crystal	symmetry	system	measured	theory	mean atomic volume [Å3/atom]
Nb2GeSn	P-6m2	-	-	DFT (PBE)	19.0
SnMoSe4	P-6m2	biaxially strained by -2% in the (0001) plane	-	rev-vdW-DF2	22.5
Sn	Ia-3	-1% uniaxial strain along [001]	unstrained Sn (I41/amd): volume 27.06 Å³/atom (298 K, diffraction)	PET-MAD-S 1.6 (machine-learned potential)	32.1
HfFeSb3	Pbcm	-	-	DFT (PBE)	21.0
WMoN2	P-6m2	P-6m2 configuration, 62% heteroatomic pairs	-	PET-OMAD-S (machine-learned potential)	10.0
Cd3SnS4	Pm-3m	-	-	PET-OMAD-S (machine-learned potential)	20.5
BaAg5	P6/mmm	biaxially strained by +0.8% in the (0001) plane	unstrained BaAg5 (P6/mmm): volume 21.94 Å³/atom (diffraction)	PET-OMat-S (machine-learned potential)	23.7
V2CoNiSi8	R3m	+1% biaxial strain in the (0001) plane	-	rev-vdW-DF2	14.3
Ag5NiSn2	Pmmn	-1.6% biaxial strain in the (100) plane	-	PET-OMat-S (machine-learned potential)	18.1
half-Heusler ScNiSb	F-43m	-	-	WC	18.3
CdO	Fm-3m	-	volume 12.94 Å³/atom (diffraction)	DFT (LDA)	12.7
Nb2VN3	Cm	+3% uniaxial strain along [001]	-	DFT (PBE)	10.4
Ta2TiMoS8	Pmm2	-	-	rev-vdW-DF2	18.9
cinnabar-type HgSe	P3221	-	HgSe (F-43m): volume 28.07 Å³/atom (diffraction)	PBE+D3(BJ)	25.8
NbWAl6	P4/mmm	at 16 GPa	-	rev-vdW-DF2	14.1
Pb2In2O5	Ima2	-	-	DFT (PBEsol)	16.1
cubic CsSnBr3	-	-	-	MACE-MPA-0 (machine-learned potential)	40.8
In3GaAl2N6	P3m1	+0.8% strain applied along the [11-20] axis	-	PET-OMat-S (machine-learned potential)	13.5
CuAlF4	Cmmm	-	-	DFT (LDA)	11.0
ZrWCB	R3m	-	-	DFT (PBE)	12.1
zinc-blende SnGe	-	-	-	optB88-vdW	30.5
TaNb3As2P2	Cm	biaxially strained by -1% in the (001) plane	-	PET-OMat-S (machine-learned potential)	16.8
Sr2RuSnO6	I4/m	-1.6% uniaxial strain along [001]	-	SevenNet-0 (machine-learned potential)	13.2
L10 NiFe	-	biaxially strained by +1.5% in the (001) plane	unstrained NiFe (P4/mmm): volume 11.49 Å³/atom (diffraction)	DFT (PBEsol)	11.0
GaZnInO4	R3m	-	-	PET-MAD-S 1.6 (machine-learned potential)	11.6
CdSiMoO6	P312	+3.6% strain applied along the [1-100] axis	-	BLYP	12.2
bcc Ta	-	-	volume 18.01 Å³/atom (diffraction)	DFT (PBEsol)	17.7
PbCl2	P42/mnm	-	PbCl2 (Pnma): volume 25.91 Å³/atom (diffraction)	DFT (PBE)	34.6
Ni3Pb2S2	R-3m	-	volume 17.51 Å³/atom (diffraction)	SevenNet-0 (machine-learned potential)	18.2
CoGa2	P4/mmm	-	-	PET-OMat-S (machine-learned potential)	14.6
W2Mo	Fmmm	-0.75% strain applied along the [010] axis	-	EAM (force field)	15.8
cubic perovskite SrHfS3	-	-	-	DFT (PBEsol)	23.9